formula	symmetry	system	method	remark	result	experimental value
Zr2Rh2BiSb	R3m	+1.5% uniaxial strain along [0001], other dimensions held	DFT (PBE)	-	energy relative to the unstrained cell 2.801 meV/atom; uniaxial stress, positive in tension 2.905 GPa	-
Fe6CoPt	P4/mmm	-	DFT (PBEsol)	-	lattice constant a 4.042 Å; lattice constant c 5.765 Å; density 10.38 g/cm³; mean distance to the nearest neighbour 2.461 Å; shortest distance from Co to its first shell of neighbours 2.438 Å; longest distance from Co to its first shell of neighbours 2.438 Å	-
RuNi3Si8	P4/mmm	-	TPSS	doubtful: it includes the strain energy of another functional's geometry	formation energy -0.35 eV/atom	-
tetragonal germania	-	-3% biaxial strain in the (001) plane, other dimensions held	RPBE	-	computed band gap 1.07 eV	unstrained GeO2 (rutile, P42/mnm): band gap = 4.68 eV
Ag3Sb	Pm-3m	-	DFT-LDA	doubtful	mean Fermi velocity 10.65 10⁵ m/s	-
InGa2PAs2	P3m1	-	DFT-LDA	-	formation energy -0.26 eV/atom	-
Al4Ga3P5As2	R3m	-	PW91	-	electron effective mass 0.39 m_e	-
WMoS4	-	sheet	GFN1-xTB (tight binding)	without LO-TO splitting	highest zone-center phonon 433 cm-1	-
NaTi2Mn6O13	R-3	-	PBE+U	-	lattice constant a 7.860 Å; lattice constant c 14.43 Å	-
Cu3Au3Sn2	P-6m2	-	MACE-MPA-0 (machine-learned potential)	-	bulk modulus 89 GPa	-
NaCl-type lithium iodide	-	-	DFT (PBEsol)	-	mean electronic relative permittivity 4.343; long-wavelength refractive index (mean over directions) 2.084; birefringence (extraordinary less ordinary index) 0.000	electronic permittivity = 3.8 (tabulated), refractive index = 1.955 (at 589.3 nm)
YNi2Si2	I4/mmm	-	DFT (PBE)	-	density of states within about 0.2 eV of the Fermi level 0.606 states/eV per atom	-
Sr2Hf2SiCl5	Immm	+1% biaxial strain in the (010) plane	MACE-MPA-0 (machine-learned potential)	-	energy relative to the unstrained cell 1.170 meV/atom; mean in-plane stress, positive in tension 0.752 GPa	-
NaCaNi2F7	Imma	-	PBE+U	-	formation energy -2.99 eV/atom	-
FeNiB2	Pmn21	-	optB88-vdW	-	computed band gap 0.00 eV	-
SnZn3Ti4O12	Im-3	-	WC	-	computed smallest direct gap 1.339 eV	-
YRe2SiC	Cmcm	+0.75% uniaxial strain along [100]	DFT (PBEsol)	-	lattice constant a 3.943 Å; lattice constant b 10.77 Å; lattice constant c 7.212 Å; density 10.88 g/cm³; mean distance to the nearest neighbour 2.191 Å; shortest distance from C to its first shell of neighbours 1.930 Å	-
Sr2ZrTiO6	Amm2	-	rigid-ion Morse (force field)	doubtful	shear modulus (Hill average) 101.4 GPa; Young's modulus (Hill average) 255.0 GPa; Poisson's ratio (Hill average) 0.257; longitudinal speed of sound in a polycrystal 7.783 km/s; transverse speed of sound in a polycrystal 4.452 km/s; elastic Debye temperature 621.4 K	-
lanthanum yttrium oxide	P3m1	+4.5% biaxial strain in the (10-10) plane, other dimensions held	DFT (PBE)	doubtful	hole mass (harmonic mean over directions) 2.221 m_e	-
Cs2Zn2Cl3Br3	P-6m2	+1.2% biaxial strain in the (10-10) plane	DFT (PBE)	-	electron effective mass 0.38 m_e	-
BiAlO3	P4mm	-	rev-vdW-DF2	-	density 7.918 g/cm³; mean distance to the nearest neighbour 1.940 Å; lattice constant a 3.643 Å; lattice constant c 4.486 Å; mean distance from the Al site to its 6 nearest neighbours 2.007 Å	BiAlO3 (perovskite, R3c): density = 8.201 g/cm³ (from unit-cell volume)
Al2AsSb	P3m1	-1% biaxial strain in the (0001) plane	B3PW91	-	computed smallest direct gap 1.431 eV	-
InAlNBr	R3m	-	r2SCAN+rVV10	doubtful: it includes the strain energy of another functional's geometry	formation energy -0.22 eV/atom	-
PbFCl-type BaFI	-	-2.25% uniaxial strain along [110]	PBE+D3(BJ)	doubtful: it relaxed to a cell whose proportions differ from the given one's by over 8%	computed smallest direct gap 4.094 eV	-
stannite Cu2CdGeSe4	I-42m	-3.6% biaxial strain in the (001) plane, other dimensions held	PBEsol+U	-	computed smallest direct gap 0.301 eV	unstrained Cu2CdGeSe4 (α, stannite type, I-42m): band gap = 1.2 eV
thallium(I) bromide	-	isolated sheet, +3.2% biaxial strain in its plane	HSE06@PBE	-	ionization potential 6.34 eV	-
ZnBi2SnO6	R3	+1.5% uniaxial strain along [11-20]	HSE06@PBE	-	computed band gap 4.21 eV	-
HfMn3Fe3SiGe5	P2	-1.6% biaxial strain in the (100) plane	r2SCAN meta-GGA	-	density of states within about 0.4 eV of the Fermi level 0.491 states/eV per atom; spin polarisation near the Fermi level -1.56 %; largest spin moment on one atom 2.538 μB	-
K4Cd2CS2	P4/mmm	at 0.5 GPa	PET-OMat-S (machine-learned potential)	-	volume 27.4 Å³/atom	-
RuNiCu	I4mm	-	RPBE	-	density of states within about 0.2 eV of the Fermi level 1.284 states/eV per atom; mean Fermi velocity 2.716 10⁵ m/s	-
tantalum phosphide	P-6m2	-	SCAN	-	volume 15.6 Å³/atom	-
SrMgO2	P4/mmm	-	DFT (PBEsol)	-	electron effective mass 0.27 m_e	-